Computed values

Au (gold); rSCAN; stiffness matrix element C44: 29.95 GPa; Poisson's ratio νH in the Hill approximation: 0.436; longitudinal sound velocity vl (polycrystalline): 3.137 km/s; transverse acoustic velocity vT in polycrystalline form: 1.059 km/s; Debye temperature from elastic constants: 138.0 K [experimental value: C44 = 42.4 GPa (fcc, single crystal, 300 K), Poisson's ratio = 0.42 (fcc), longitudinal speed of sound = 3.24 km/s (approximate), transverse speed of sound = 1.2 km/s (293 K, hard drawn), Debye temperature = 165 K (compiled low-temperature limit)]
paratellurite (tellurium(IV) oxide); PET-OMAD-S (machine-learned potential); stiffness matrix element C44: 32.41 GPa [experimental value: C44 = 26.5 GPa (tetragonal, single crystal, 298 K)]
MnPtNi₆ [P4/mmm]; PET-OMat-S (machine-learned potential); stiffness matrix element C44: 116.5 GPa
Zn₄Te₃Se [P4̄3m]; LDA; stiffness matrix element C44: 36.39 GPa; Poisson's ratio νH in the Hill approximation: 0.298; longitudinal sound velocity vl (polycrystalline): 4.054 km/s; transverse acoustic velocity vT in polycrystalline form: 2.174 km/s; Debye temperature from elastic constants: 244.3 K
Cd4ZnSe4Te [R3m]; MACE-MPA-0+D3(BJ) (machine-learned potential); stiffness matrix element C44: 10.37 GPa; Poisson's ratio νH in the Hill approximation: 0.374; longitudinal sound velocity vl (polycrystalline): 3.325 km/s; transverse acoustic velocity vT in polycrystalline form: 1.491 km/s; Debye temperature from elastic constants: 163.4 K
Fe₂Au₃ [I4/mmm]; MACE-MPA-0 (machine-learned potential); stiffness matrix element C44: 53.16 GPa
MoAl3 [I4/mmm]; PBE; stiffness matrix element C44: 92.11 GPa
ZnO (zinc monoxide) [R3̄m], constrained to the NiO lattice; AM05; stiffness matrix element C44: 135.5 GPa; Poisson's ratio νH in the Hill approximation: 0.336; longitudinal sound velocity vl (polycrystalline): 7.666 km/s; transverse acoustic velocity vT in polycrystalline form: 3.808 km/s; Debye temperature from elastic constants: 618.1 K [experimental value: unstrained ZnO (P63mc): Poisson's ratio = 0.348 (ceramic, 298 K, 1.8% porosity), transverse speed of sound = 2835 m/s (ceramic, microwave sintered, extrapolated to zero porosity, ultrasonic velocity); unstrained ZnO (wurtzite, P63mc): Debye temperature = 416 K (calorimetric, low-temperature limit); unstrained ZnO (zincite, P63mc): longitudinal speed of sound = 6.4 km/s]
Ag₆ZnIn [P4/mmm]; PET-MAD-S 1.6 (machine-learned potential); stiffness matrix element C44: 37.78 GPa
Sn5Ge3Pb4 [P3m1]; MACE-MPA-0 (machine-learned potential); stiffness matrix element C44: 8.84 GPa
IrCu [P-6m2]; PET-OMat-S (machine-learned potential); stiffness matrix element C44: 48.44 GPa; Poisson's ratio νH in the Hill approximation: 0.339; longitudinal sound velocity vl (polycrystalline): 4.570 km/s; transverse acoustic velocity vT in polycrystalline form: 2.256 km/s; Debye temperature from elastic constants: 316.6 K
Sc₂FeO₃S [P6̄m2]; PET-OMat-S (machine-learned potential) (remark: doubtful: it relaxed to a cell whose proportions differ from the given one's by over 8%); stiffness matrix element C44: 8.01 GPa; Poisson's ratio νH in the Hill approximation: 0.262